DFT results

Crystal	Symmetry	Case	experimental value	Functional	Remark	Result
orthorhombic GeS	-	+4.5% shear, axes [010] and [100]	-	r2SCAN+rVV10	without LO-TO splitting	highest zone-center phonon 338 cm⁻¹
ScCoAl2	P4/mmm, no. 123	-	-	LDA	-	density of states within about 0.4 eV of the Fermi level 0.713 states/eV per atom
Au10InSn	C2/m, no. 12	-	-	WC	-	density of states within about 0.4 eV of the Fermi level 0.312 states/eV per atom
Ti2VSi3	Amm2, no. 38	4 GPa	-	r2SCAN	without LO-TO splitting	highest zone-center phonon 431 cm⁻¹
CdZn2In2O6	R3m	-1.5% biaxial strain in the (11-20) plane	-	HSE06	-	computed band gap 2.10 eV
CuInGeS4	I-4, no. 82	biaxially strained by +3% in the (100) plane, cell otherwise fixed	-	r2SCAN	-	mean distance to the nearest neighbour 2.299 Å; shortest distance from S to its first shell of neighbours 2.249 Å; longest distance from S to its first shell of neighbours 2.516 Å
LaHfSbO6	P312, no. 149	-	-	PET-MAD-S 1.6 (machine-learned potential)	-	shear modulus (Hill average) 55.61 GPa; Young's modulus (Hill average) 146.5 GPa; elastic constant C11 257.0 GPa; elastic constant C12 129.4 GPa; elastic constant C13 90.43 GPa; elastic constant C33 142.9 GPa
NaSbSe2	R-3m	+1.5% biaxial strain in the (11-20) plane	unstrained NaSbSe2 (Fm-3m): band gap 1.3 eV (298 K, approximate)	Hartree-Fock	-	computed band gap 5.72 eV
Cs2SrZnBr6	Fm-3m, no. 225	-	-	CAM-B3LYP	-	volume 36.2 Å³ per atom
Ta2NbSnS8	Pmm2	-	-	HSE06+D3(BJ)	-	computed band gap 0.00 eV
HfMoS3Te	P3m1, no. 156	-	-	optPBE-vdW	-	density of states within about 0.2 eV of the Fermi level 0.333 states/eV per atom
MgNiO2	I4_1/amd, no. 141	-	-	r2SCAN+SOC	not the ground state	largest spin moment on one atom 1.679 μB; largest orbital moment on one atom, in size 0.083 μB
NiAs-type IrSn	P6_3/mmc, no. 194	+1.5% biaxial strain parallel to (11-20)	-	r2SCAN+SOC	-	density of states within about 0.2 eV of the Fermi level 0.402 states/eV per atom; mean Fermi velocity 7.404 10⁵ m/s
pyrite-type SiO2	-	-	SiO2 (P42/mnm): optical gap 8.75 eV (single crystal, 290 K, optical absorption threshold)	WC	-	computed smallest direct gap 4.497 eV
Rb4AuHCl2	P2/m	on the lattice of Cs4AuHCl2	-	HSE06	-	computed smallest direct gap 3.132 eV
BaAuAgGe2	I-4m2	-	-	SCAN+rVV10	-	density of states within about 0.2 eV of the Fermi level 0.341 states/eV per atom